Calculated properties

Experimentally, TiPt3 (Pm-3m) has a volume of 14.80 Å³/atom (diffraction). L12 TiPt$_3$ (space group Pm-3m) was studied in DFT-LDA, where its cell volume per atom equals 14 Å3/atom.
Within DFT-LDA, NaSr$_2$LaTe$_4$ (space group P2/m) is found to have a cell volume per atom of 34 Å3/atom.
Within vdW-DF3-opt2, CuGaSeTe (space group I2$_1$2$_1$2$_1$) (+2.4% (100) biaxial strain) is found to have a cell volume per atom of 25 Å3/atom.
MnCoF$_6$ (space group R-3) was studied in HSE (remark: not the ground state), where its cell volume per atom equals 13 Å3/atom.
MgTiRhIn (space group F-43m) was studied in GGA-PBEsol, where its cell volume per atom equals 16 Å3/atom.
Within GGA-PBEsol, W$_4$RhAl$_5$ (space group P4/m) is found to have a cell volume per atom of 15 Å3/atom.
Within r2SCAN-L, Fe7Al2 (space group P-3m1) (+2.4% biaxial strain in the (0001) plane) is found to have a cell volume per atom of 12 Å3/atom.
Ge2Sn5Si (space group Cmm2) was studied in HSE, where its cell volume per atom equals 32 Å3/atom.